Benchmark for tetragonal Lu2Ge2O7

Volume: calculated: DFT (r2SCAN) 12.58 Å³/atom; B3LYP 12.97 Å³/atom; hybrid DFT (HSE06) 12.66 Å³/atom | lab: 12.57 Å³/atom (diffraction)